First-principles data

compound	space group	system	theory	remark	result	experiment
zinc-blende Si₀.₅Ge₀.₅	F4̄3m	(110) slab, H-capped slab of thickness 7.9 Å	LDA	-	E_vac − E_VBM 4.71 eV	-
BiSbMnFeO₆	R3	-	PBEsol	-	magnetic moment 0.70 μB/atom	-
AuGaTe₂	P3m1	(112̄0) slab, 8.8 Å thick	PBEsol	-	EA 4.06 eV	-
Cd₄S₂TeSe	Pm	-	PBEsol	-	formation enthalpy -0.53 eV/atom	-
willemite-II Si3N4	I-43d	C substituting for N, 6.25% C	r2SCAN+D4	-	net μ_spin per cell 1 μ_B; maximum spin magnetic moment on a single atom 0.386 μ_B	-
Hf₂TaS₅Se	P3m1	neutral S monovacancy (site 2 of 5), 36 atoms per supercell	PBE+D3(BJ)	-	DOS within ~0.4 eV of E_F 0.374 states/eV per atom	-
CdHgZn3S5	R3m	(11-20) surface, 5.9 Å film	HSE06	-	calculated min. direct gap 2.823 eV	-
In₃Al₂As₂Sb₃	Imm2	(100) slab, 4.4 Å thick	r2SCAN	-	E_vac − E_VBM 5.03 eV	-
ordered HgTe₀.₂₅Se₀.₇₅	P4̄3m	-	PET-OMat-S+D3(BJ) (machine-learned potential)	-	transverse elastic wave velocity in the polycrystal 1.317 km s⁻¹; elastic-constant Debye temperature T_D 140.6 K	-
SnS₂	Fd3̄m	(001) slab, 7.8 Å thick	HSE06@PBE	-	E_vac − E_VBM 6.61 eV	SnS2 (2H polytype, hexagonal layered, P-3m1): ionisation energy 6.44 eV (single crystal, (001) face, 300 K, XPS valence band and secondary electron cut-off)
WGeSi	I4mm	(110) slab, 11.5 Å thick	rev-vdW-DF2	-	E_vac − E_F 4.60 eV	-
HfPtBi	I4mm	(110) slab, 4.8 Å thick	WC	-	calculated energy band gap 0.00 eV	-
ordered Hf₀.₇₅Zr₀.₂₅O₂	I4̄2m	Si replacing Hf (site 2 of 2), 1 out of 12	PET-OMat-S+D3(BJ) (machine-learned potential)	-	substitution energy E_sub 2.98 eV	-
LiZnPS₄	I4̄	(100) slab, 8.6 Å thick	PBE	doubtful: it includes the strain energy of another functional's geometry	γ_surf 0.32 J m⁻²	-
Ti₂CN	R3̄m	(112̄0) slab, 4.5 Å thick	PBEsol	-	DOS within ~0.2 eV of E_F 0.403 states/eV per atom	-
HfTaSi	Pnma	(010) slab, 3.6 Å thick	PBEsol	-	γ_surf 2.69 J m⁻²	-
SiCO₄	C222₁	(110) slab, 13.3 Å thick	HSE06@PBE	-	calculated energy band gap 5.16 eV	-
RuCo2	-	(100) film, about 9 Å thick ({10-12} on the underlying hexagonal axes), with Ir for the outermost Co	PBEsol	doubtful	magnetic moment 0.69 μB/atom	-
ordered Ge₀.₅Si₀.₅O₂	Cmmm	(010) slab, 9.3 Å thick	PBE	-	calculated min. direct gap 1.834 eV	-
rhombohedral SbI3	R-3	sheet, 1 layer	rev-vdW-DF2	-	calculated energy band gap 2.16 eV	bulk SbI3 (R-3): band gap 2.2 eV
TaWSi₄	Cmmm	neutral Si monovacancy (next to 5 Si, 3 Ta and 2 W), 36 atoms per supercell	PBE	-	DOS within ~0.4 eV of E_F 0.336 states/eV per atom	-
SnGeTe₃Se	-	atomically thin sheet	PBE	-	DOS within ~0.4 eV of E_F 0.635 states/eV per atom	-
CuSnO₂	I4mm	-	SevenNet-0 (machine-learned potential)	-	volume 15.6 Å^3/atom	-
InGaZnO₄	R3m	(112̄0) slab, 8.3 Å thick	HSE06	-	calculated min. direct gap 3.164 eV	bulk InGaZnO4 (R-3m): band gap 3.5 eV (single crystal)
HfVB₂	Pmn2₁	-	PBEsol	-	lattice constant a 3.070 Å; unit-cell edge length b 6.078 Å; cell length c 4.620 Å; density 9.672 g/cm3; average distance from each atom to its closest neighbor 2.070 Å; minimum distance between any two atoms 1.811 Å	-
EuGe2-type CaSi2	P-3m1	(11-20) surface, 5.8 Å film	PBE	-	calculated energy band gap 0.00 eV	bulk CaSi2 (3-layer polytype, R-3m): band gap 0 eV (metallic, no gap)
ordered Fe₂Sb₀.₅As₀.₅	P4mm	-	PBE	-	DOS within ~0.4 eV of E_F 0.976 states/eV per atom; spin polarisation of the electronic states near the Fermi level -35.40 %; maximum spin magnetic moment on a single atom 2.504 μ_B	-
Ga₂AlP₃	P3m1	(112̄0) slab, 5.8 Å thick	PBE	-	calculated min. direct gap 0.633 eV	-
ordered Sn₀.₂₅Ge₀.₇₅O₂	C2/m	-	mBJ	-	electron effective mass m* 0.30 m_0	-
YAlO3	R-3c	-	LDA	doubtful: it includes the strain energy of another functional's geometry	formation enthalpy -3.81 eV/atom	YAlO3 (perovskite, Pnma): formation enthalpy -1813.4 kJ/mol (298 K)
TiPt2S2Se4	P3m1	neutral Ti-on-Pt antisite (next to 3 S and 3 Se), 36-atom cell, from the pure elements	PET-MAD-S 1.6 (machine-learned potential)	doubtful: it includes the strain energy of another functional's geometry	defect formation enthalpy ΔH_f -1.89 eV	-
8H-SiC	P6₃mc	Ga replacing Si (site 3 of 4), x_Ga = 12.5%	r2SCAN	-	lattice constant a 3.087 Å; cell length c 20.49 Å; mean dopant–neighbour distance over the 4 closest atoms 2.005 Å; ΔV_atom/V_atom 2.381 %	-